Calculated properties

Formula  Symmetry  Case  Method  Result  experiment
rock-salt yttrium antimonide  -  -  PET-OMat-S (machine-learned potential)  Voigt–Reuss–Hill shear modulus 31.40 GPa; VRH-averaged elastic modulus E 80.06 GPa; elastic stiffness coefficient c11 138.8 GPa; elastic stiffness coefficient c12 19.46 GPa; elastic stiffness coefficient c44 19.82 GPa  -
Sr2ZnTeO6  C2/m  -0.75% biaxial strain in the (001) plane  DFT-PBEsol  energy difference ΔE with respect to the unstrained lattice 1.235 meV atom⁻¹; average of the two in-plane principal stresses (tension taken as positive) -1.889 GPa  -
VMgAsO6  No. 8  ε_[001] = +0.75%, uniaxial  DFT-PBEsol  energy difference ΔE with respect to the unstrained lattice 0.118 meV atom⁻¹; σ_uniaxial (tensile > 0) 0.667 GPa  -
zinc-blende SiGe  No. 216  -  GFN1-xTB (tight binding)  cell volume per atom 23 Å3/atom  -
HfTiO4  I-4m2  -  DFT (r2SCAN)  ΔE_f -3.5 eV per atom  HfTiO4 (orthorhombic alpha-PbO2 type, disordered, Pbcn): formation enthalpy = -2034 kJ/mol, or -3.513 eV/atom (powder, 298 K, oxide-melt solution calorimetry with tabulated oxide enthalpies)
SnHfZn4O8  No. 10  -  DFT (r2SCAN)  ⟨d⟩ from the Zn site to its 6 NNs 2.314 Å  -
Al2O3 (alumina)  No. 160  biaxial ε_∥ = -3%, (0001) plane  DFT-PBEsol  cell volume per atom 9 Å3/atom  unstrained Al2O3 (R-3c): volume = 8.50 Å³/atom (diffraction)
SnSTe  -  ultrathin sheet, at the lattice parameters of MoSTe  DFT (LDA)  electronic density of states near the Fermi level (within about 0.2 eV) 0.889 states/eV per atom  -